Simulation summary

Compound & Space group & Case & Functional & Computed energy band gap [eV] & measured \\
\hline
(001) tetragonal Co₈Ga surface & No. 139 & film thickness 7.0 Å & DFT-HSE06 & 0.00 & - \\
CrRu2 & C2/m & (100) surface, 4.6 Å film & HSEsol & 0.00 & - \\
(110) tetragonal Sc₃Ru₂Au surface & No. 123 & film thickness 9.2 Å & HISS & 0.00 & - \\
(100) tetragonal Fe₂ZnAl surface & No. 119 & film thickness 7.2 Å & DFT (LDA) & 0.00 & - \\
Ba2TiS3Se & Immm & - & DFT-PBEsol & 0.00 & - \\
(11-20) trigonal Mg₂Pd₃Sb surface & No. 164 & film thickness 9.1 Å & DFT-HSE06 & 0.00 & - \\
orthorhombic In₂GaAsSb₂ & No. 22 & - & DFT-r2SCAN & 0.00 & - \\
(101) tetragonal Pd₅Cu₄ surface & No. 139 & film thickness 10.1 Å & DFT-HSE06 & 0.00 & - \\
PtCu3 & P63/mmc & - & BLYP & 0.00 & PtCu3 (disordered fcc (A1), Fm-3m): band gap = 0 eV (metallic, no gap) \\
(001) cubic PtSbTe surface & No. 198 & film thickness 9.8 Å & DFT-HSE06 & 0.00 & - \\
monoclinic Ba₄AuAg₂ & No. 12 & - & DFT-PBEsol & 0.00 & - \\
cubic Ti₃In & No. 225 & - & r2SCAN-L & 0.00 & - \\
MgCd3Zn2S6 & - & (10-10) film, about 12 Å thick ({11-20} on the underlying hexagonal axes), with O for the outermost S & DFT-PBEsol & 1.83 & - \\
Mg₂Zr₂Zn & - & (001) film, about 10 Å thick, orientation given in the ordered crystal's axes, with cadmium in place of the outermost magnesium & HISS+SOC & 0.00 & - \\
Ba3SrSn2O8 & Cm & - & DFT-PBEsol & 2.78 & - \\
ZrTaSi & - & (001) film, about 7 Å thick, orientation given in the ordered crystal's axes, with hafnium in place of the outermost zirconium & DFT-HSE06 & 0.00 & - \\
Al2In2PAsSb2 & Amm2 & - & OFR2 & 0.40 & - \\
(110) tetragonal LaScAl₂ surface & No. 123 & film thickness 7.5 Å & DFT-HSE06 & 0.00 & - \\
Na5AuBr4 & C2/m & - & DFT-HSE06 & 3.38 & - \\
Y₂CuGa & - & (110) film, about 7 Å thick, with indium in place of the outermost gallium & DFT-HSE06 & 0.00 & - \\
MnCuGa & P63/mmc & - & PBEsol+DMFT & 0.00 & - \\
(010) orthorhombic Li₂S surface & No. 62 & film thickness 3.8 Å & HISS & 3.87 & - \\
monoclinic ZrSeTe & No. 11 & - & optB88-vdW & 0.00 & - \\
(100) tetragonal CaPd₂In₇ surface & No. 139 & film thickness 4.6 Å & DFT-PBEsol & 0.00 & - \\
(100) tetragonal HfTaN surface & No. 129 & film thickness 4.9 Å & r2SCAN+D3(BJ)+SOC & 0.00 & - \\
(100) tetragonal Sr₂CuO₂ClBr surface & No. 107 & film thickness 3.9 Å & PBEsol+DMFT & 2.81 & - \\
HfPdZn4 & P4/mmm & - & MS-PBEl & 0.00 & - \\
(010) orthorhombic LaNi₂Zn₅ surface & No. 71 & film thickness 10.8 Å & DFT-HSE06 & 0.00 & - \\
tetragonal Bi₂OS₂ & No. 129 & - & HSE06+D3(BJ) & 1.26 & optical gap = 0.99 eV (from a Tauc plot that assumes a direct transition, at an unstated temperature, by diffuse reflectance, on a powder) \\
tetragonal V₆Ga₂C & No. 139 & - & DFT-PBEsol & 0.00 & - \\
(11-20) hexagonal Y₂Ni₂Te surface & No. 187 & film thickness 8.0 Å & HSE03 & 0.00 & - \\
(11-20) hexagonal Zr₄ZnGaC₂ surface & No. 187 & film thickness 4.9 Å & DFT-r2SCAN & 0.00 & - \\